Computed values

Compound	Space group	System	Functional	Remark	Result	measured
orthorhombic BTe	Fmm2, no. 42	shear strain of +2.25% between the [010] and [100] directions	r2SCAN+rVV10	-	mean NN distance 2.006 Å; shortest Te nearest-neighbour distance 2.302 Å; maximum first-shell Te–neighbour separation r_max 2.304 Å	-
trigonal intermetallic Pd₂Zn₃	P3̄m1, no. 164	ε_biax = +3% in the (0001) plane	LDA	-	DOS within ~0.2 eV of EF 0.363 states/eV per atom; strain energy per atom 19.35 meV per atom; mean in-plane stress σ∥ (positive = tensile) 6.748 GPa	-
hexagonal Sc₆RuTe₂ (scandium ruthenium telluride)	P6̄2m, no. 189	-2.25% uniaxial deformation along [11̄00], cell otherwise fixed	MS-PBEl	doubtful: the cells may differ in a second way, such as a distortion that only some of them made, so their differences needn't come from the stated change	DOS within ~0.2 eV of EF 0.928 states/eV per atom	-
AgAl3As2Se2	P-4m2	-	PET-OMat-S (machine-learned potential)	without LO-TO splitting	highest phonon wavenumber at q = 0 (without LO–TO splitting) 384 1/cm	-
tetragonal Sc₂Ti₂BiSb (scandium titanium bismuth antimonide)	I4mm, no. 107	-	BLYP	-	DOS within ~0.2 eV of EF 1.252 states/eV per atom	-
Cd2SnSe3S	Cm	+2.4% uniaxial strain along [001]	B3PW91	-	theoretical bandgap energy 2.43 eV	-
monoclinic SnZnCu₂Se₂Te₂	C2, no. 5	+0.75% uniaxial deformation along [001]	PBEsol	-	average volume per atom 25.3 Å³/atom	-
hexagonal Zr₂Si (zirconium silicide)	P6̄2m, no. 189	-	PET-MAD-S 1.6 (machine-learned potential)	-	enthalpy of formation -0.77 eV per atom	Zr2Si (CuAl2 type, I4/mcm): formation enthalpy -50 kcal/mol (298 K)
tetragonal Ga₄Si₂TeSe	I4̄, no. 82	at 4 GPa	LDA	-	theoretical Eg^dir 0.689 eV	-
orthorhombic MgCu₂ZnO₄ (magnesium copper zinc oxide)	Pmm2, no. 25	Pmm2 atomic arrangement with 33% mixed pairs	SevenNet-l3i5 (machine-learned potential)	-	energy relative to the Pmm2 ordering with 100% unlike pairs 30.16 meV per atom	-
orthorhombic Si₂GeO₆	C222, no. 21	-	MACE-MPA-0 (machine-learned potential)	-	enthalpy of formation -2.55 eV per atom	-
orthorhombic ordered Ta₀.₅Nb₀.₅As	Imm2, no. 44	ε_biax = +2.4% in the (001) plane	PBEsol+DMFT	-	highest long-lived on-site d-electron moment in the paramagnetic (PM) phase 0.038 μ_B; instantaneous d-shell moment (maximum over sites) 1.732 μ_B; quasiparticle mass enhancement 1/Z 1.047	-
wurtzite HgTe	-	-	HSE06	-	ΔE relative to P42/mnm -33.42 meV per atom	-
cubic RuCaO₃	Pm3̄m, no. 221	-	PET-OMat-S (machine-learned potential)	-	average volume per atom 12.0 Å³/atom	RuCaO3 (Pnma): volume 11.29 Å³/atom (diffraction)
orthorhombic PbCsBr₃	-	ε_biax = -1% in the (010) plane	r2SCAN	-	maximum first-shell Pb–neighbour separation r_max 3.227 Å; ε⊥ (normal to the (010) plane) 0.858 %	-
monoclinic KGeVCl₆	C2, no. 5	↑↑↓↓ spin order	LDA+U	-	maximum site-projected spin moment 1.991 μ_B	-